Computed values

| compound | space group | case | experimental value | functional | remark | net magnetic moment [μB per atom] |
|---|---|---|---|---|---|---|
| AgInFe2Te4 (silver indium iron telluride) | I-42m, #121 | -1.5% biaxial strain in the (001) plane | - | DFT (PBEsol) | - | 0.00 |
| FePt2Ni4 | R-3m | -2.4% biaxial strain in the (0001) plane | - | DFT (LDA) | - | 0.81 |
| NiBi2SnO6 (nickel bismuth tin oxide) | R3, #146 | - | - | DFT (PBEsol) | - | 0.20 |
| Cu2ZnSnO4 (copper zinc tin oxide) | P-3m1, #164 | - | - | DFT (LDA) | - | 0.00 |
| HfVSe2Te2 | - | sheet | - | DFT (PBE) | - | 0.24 |
| TiCo intermetallic | Pm-3m, #221 | at 12 GPa | - | DFT (r2SCAN) | doubtful | 0.45 |
| Sr2RuFeO6 (strontium ruthenium iron oxide) | I4/mmm, #139 | - | - | DFT (r2SCAN) | - | 0.00 |
| Na6MnCl8 (sodium manganese chloride) | Fm-3m, #225 | - | - | DFT (PBE) | - | 0.33 |
| CdNi2Zn7O10 | P3m1 | - | - | PBE+U | - | 0.01 |
| TiV3O8 (titanium vanadium oxide) | P2/m, #10 | +1% biaxial strain in the (001) plane | - | DFT (r2SCAN) | - | 0.25 |
| PdCrO2 (palladium chromium oxide) | C2/m, #12 | -3% uniaxial strain along [010] | - | DFT (LDA) | - | 0.00 |
| TiV2NbO8 (titanium vanadium niobium oxide) | Cmmm, #65 | -0.5% uniaxial strain along [100] | - | DFT (PBEsol) | - | 0.25 |
| Co2Ni2Cu | R-3m | - | - | DFT (PBEsol) | - | 0.88 |
| MgEuTl intermetallic | Pnma, #62 | - | - | PBE+U | - | 2.43 |
| K3FeAs2O8 | C2/c | - | - | PBE+U | - | 0.36 |
| zinc-blende CrSb | F-43m | - | - | AM05 | - | 1.50 |
| Y5V2O12 | C2/m | - | - | DFT (r2SCAN) | - | 0.05 |
| Li7VO6 (lithium vanadium oxide) | R3, #146 | - | - | PBE+U | - | 0.00 |
| TaVO4 (tantalum vanadium oxide) | Cmmm, #65 | spins ferromagnetic | - | TPSS | - | 0.33 |
| HfMnP (hafnium manganese phosphide) | P4/nmm, #129 | - | HfMnP (orthorhombic TiNiSi-type, Pnma): saturation moment per atom = 0.6667 μB (2 K, magnetometry) | DFT (PBE) | - | 0.58 |
| MnO2 | P42nm | +1.5% biaxial strain in the (001) plane | - | DFT (PBE) | - | 0.00 |
| Ca5Fe4NO13 | Pm, #6 | - | - | PBE+U | - | 0.04 |
| Co2LaTaN4 (cobalt lanthanum tantalum nitride) | I-4m2, #119 | at 6 GPa | - | WC | - | 0.55 |
| MnFeTe2 (manganese iron telluride) | P-3m1, #164 | -1% biaxial strain in the (0001) plane | - | DFT (PBEsol) | - | 1.17 |
| ZnMnO2 (zinc manganese oxide) | C2/m, #12 | - | - | BLYP | - | 0.00 |
| FeCoNi2 intermetallic | R-3m, #166 | -1% biaxial strain in the (0001) plane | - | DFT (r2SCAN) | - | 1.47 |
| cubic LaCoO3 | Pm-3m | at 5 GPa | LaCoO3 (phase not stated): saturation moment per atom = 0.14 μB (film, 10 K, epitaxially strained on LSAT(111)) | r²SCAN+rVV10 | doubtful | 0.31 |
| Mn3Ru3In2C2 (manganese ruthenium indium carbide) | P4mm, #99 | - | - | DFT (PBE) | - | 0.74 |
| MoReS2Se2 | P-6m2 | - | - | DFT (r2SCAN) | - | 0.12 |
| ZrCrN2 (zirconium chromium nitride) | P4/mmm, #123 | +2.25% biaxial strain in the (001) plane, other dimensions held | - | DFT (PBE) | - | 0.77 |
| MnMoCN | P-6m2, #187 | +1.12% shear strain between [0001] and [1-100] | - | DFT (PBEsol) | - | 0.42 |
| Ba2Co3As2P2 | Ibam | - | - | DFT (PBE) | - | 0.00 |